Computed values

HfTiI8 in C2 by GGA-PBE → hole effective mass mh* harmonically averaged over directions 0.633 m0
YGaAl2N4 in P3m1 by HSE → computed lowest direct band-gap energy E_dir 3.520 eV
La2YTi3O9 in P-3m1, at 8 GPa by vdW-DF → electronic DOS in a window of about ±0.4 eV centered on the Fermi energy 0.411 states/eV per atom
hcp Ir in P63/mmc, hexagonal, (11-20)-plane biaxial strain: -1.5% by MEAM (force field) → cell volume per atom 13.9 A^3/atom; vs measured: unstrained Ir (Fm-3m): volume = 14.15 Å³/atom (diffraction)
Hf3TiNb2N6 in P-3m1, trigonal, (0001)-plane biaxial strain: +0.75% by r²SCAN → electronic DOS in a window of about ±0.4 eV centered on the Fermi energy 0.354 states/eV per atom, ΔE vs. the undeformed cell 1.812 meV/atom, avg. in-plane stress (+ = tension) 3.659 GPa
Li2As3 in C2/m, on the lattice of Li2P3 by GGA-PBE → computed VBM–CBM gap 0.30 eV
NbTa3Ge4 in Pmmm, orthorhombic by GGA-PBE → cell volume per atom 17.0 A^3/atom
Sn2Si2CGe3 in R3m, rhombohedral by GGA-PBEsol → cell volume per atom 21.5 A^3/atom
In4ScAlN6 in P3m1 by PET-MAD-S 1.6 (machine-learned potential) → frequency of the lowest Γ-point optical mode (negative values denote imaginary frequencies) 49.97 1/cm
Hg2TiO4 in I4/mmm, tetragonal by GGA-PBE → electronic DOS in a window of about ±0.2 eV centered on the Fermi energy 0.051 states/eV per atom
SnSi11 in C222, +1.5% biaxial strain in the (001) plane, other dimensions held by r²SCAN (remark: doubtful) → ΔE vs. the undeformed cell 5.558 meV/atom
KTiH3 in Pm-3m, cubic by GGA-PBE (remark: not the ground state) → net spin moment 0.00 μB per atom
HfHg2 in Fd-3m, cubic by PET-OMat-S (machine-learned potential) → frequency of the lowest Γ-point optical mode (negative values denote imaginary frequencies) -59.90 1/cm
InGaZnO4 in R3m, rhombohedral, (0001)-plane biaxial strain: +2.4% by GGA-PBE → unit-cell edge length a 3.441 angstrom, c-axis lattice parameter 25.55 angstrom, density 5.968 g/cm^3, mean nearest-neighbor separation 2.017 angstrom, minimum first-shell coordination distance d_min of In 2.237 angstrom, maximum distance from In to its first-shell neighbors 2.247 angstrom; vs measured: InGaZnO4 (R-3m): density = 6.1 g/cm³ (single crystal, epitaxial film, X-ray reflectivity)
SbSBr in Pnma, orthorhombic, (001)-plane biaxial strain: +2.25% by PBE+D3(BJ) → ΔE vs. the undeformed cell 3.374 meV/atom, avg. in-plane stress (+ = tension) 0.927 GPa
MnPd2Ni in Pmm2, +5.4% shear strain between [100] and [010] by GGA-PBEsol → net spin moment 1.14 μB per atom